Calculated properties

crystal, symmetry, case, theory, result, measured
TaMoCN, P3m1, (10-13) surface, r2SCAN, surface energy per unit area 3.09 J m-2, -
pseudowollastonite-type SrGeO3, C2/c, -, r2SCAN, volume per atom 16.0 Å³ per atom, "volume = 15.91 Å³/atom (293 K, diffraction)"
MnCo5Ge2, P4/mmm, (001) surface, r2SCAN, surface energy per unit area 2.11 J m-2, -
trigonal Li₂Ti₃Pd₂AuIn₃, P3m1, -, HSEsol, total magnetic moment per atom 0.00 Bohr magnetons per atom, -
rhombohedral LaIn(BO₃)₂, R3̄, -, HSE06, theoretical direct gap E_g^dir 6.36 eV, -
tetragonal Mg₃Ta₃W₂Au₄, P4mm, -, r2SCAN, bulk modulus 142 GPa, -
hexagonal Ni₂AsSe, P6̄m2, -, r²SCAN+rVV10, theoretical density 7.75 g/cm^3; formation energy with respect to competing phases 62 meV per atom; cohesive energy 4.17 eV/atom; density of states at the Fermi level 0.63 per eV per atom, -
SmBi, Fm-3m, -, r2SCAN, theoretical density 9.01 g/cm^3; formation energy with respect to competing phases -263 meV per atom; density of states at the Fermi level 0.12 per eV per atom, -
AlB2-type BaGa₂, -, (101̄1)-oriented surface, r²SCAN+rVV10, workfunction 2.98 eV, -
tetragonal Be₅NiTe₆, P4₂/mmc, -, r2SCAN, volume per atom 22.8 Å³ per atom, -
tetragonal Mn₃As, I4̄, "double counting: fixed, bands: r2scan, kelvin: 600", r²SCAN+DMFT at 600 K with a fixed double counting, relative change in resistivity for a tenfold reduction in the assumed scattering rate 0.00 %; DMFT power factor in the paramagnetic state at 600 K 0.2 μW/(cm K²); electronic contribution to the thermal conductivity of the paramagnetic phase at 600 K (DMFT) 6.0 W/mK, -
monoclinic Cs₂CdGeTe₄, C2, -, r²SCAN+rVV10, ΔE_f -0.72 eV/atom, -
monoclinic Pt₂SnO₆, C2/m, -, HSE06, volume per atom 13.2 Å³ per atom, -
triclinic KHg, P1̄, -, r2SCAN, electron-phonon resistivity at 300 K 44.6 μΩ cm, -
Ca3AlO, Pm-3m, -, r2SCAN, ΔE_f -1.40 eV/atom, -
rhombohedral Ba₄SrFeOs₂O₁₂, R3̄m, -, r²SCAN+U, modulus of rigidity (G) 61 GPa; elastic modulus 157 GPa, -